Computed values

crystal  space group  system  functional  cell volume per atom [Å^3/atom]  experimental value
Sn₃SiGe₂  Imm2, no. 44  -1% biaxial strain in the (001) plane  GGA-PBE  29  -
Co₃Au  Pm3̄m, no. 221  +4.5% uniaxial strain along [111]  GGA-PBEsol  12  -
SnGe₃  P6₃mc, no. 186  -3% uniaxial strain along [0001]  DFT-LDA  25  -
HgCd3S2Se2  P3m1  -  Stillinger-Weber (force field)  26  -
ScWC₂  P6₃/mmc, no. 194  -  PET-OMat-S (machine-learned potential)  11  -
Ga2Al2NAs3  R3m  -  GFN1-xTB (tight binding)  20  -
Ba2FeCoO6  Fm-3m  -  GGA-PBEsol  12  -
cubic gallium(III) nitride  -  +3% biaxial strain in the (001) plane  GGA-PBE  12  unstrained GaN (P63mc): volume = 11.52 Å³/atom (diffraction)
TaSiC₂  P6₃mc, no. 186  at 5 GPa  optB88-vdW  12  -
WNiSi₄  R3̄m, no. 166  at 2.5 GPa  GGA-PBEsol  14  -
MoW₂S₉  Cmmm, no. 65  at 4 GPa  GGA-PBEsol  26  -
berlinite aluminum orthophosphate  -  at 5 GPa  GGA-PBE  12  AlPO4 (P3121) at ambient pressure: volume = 12.86 Å³/atom (diffraction)